At the MACE-MPA-0+D3(BJ) (machine-learned potential) level, Al2SrO4 (P21) shows an average volume per atom of 13.9 Å³ per atom. In the lab, it shows a volume of 13.71 Å³/atom (diffraction). At the r²SCAN level, MgSrBa2Te4 (P2/m) (remark: doubtful) shows an average electron effective mass of 0.40 m₀. According to r2SCAN+D3(BJ), C4H6N4O3S2 (P-1) (-1.5% biaxial strain parallel to (100), zero out-of-plane strain) (remark: doubtful) has a harmonic average of the effective mass of holes over crystal directions of 5.509 m₀. At the PET-MAD-S 1.6 (machine-learned potential) level, Cu3Pd4Ge (I4/mmm) shows an average volume per atom of 13.5 Å³ per atom. According to r²SCAN, Cr5VTa4 (P4/mmm) has a mean density of states in a window of roughly ±0.2 eV centred on E_F of 1.009 states/eV per atom. At the PET-OMAD-S (machine-learned potential) level, ordered In0.5Al0.5Te (R3m) shows a lowest q = 0 optical phonon frequency ν_opt (minus sign if imaginary) of 59.37 cm⁻¹. At the PET-OMat-S+D3(BJ) (machine-learned potential) level, ordered In0.5Ga0.25Al0.25Sb0.5As0.5 (Cm) (under uniaxial strain of -1.6% in the [001] direction) shows an average volume per atom of 28.4 Å³ per atom. According to GGA-PBEsol, SrSbO3 (C2/m) has a mean Sr-site bond distance (CN = 12) of 2.955 angstrom.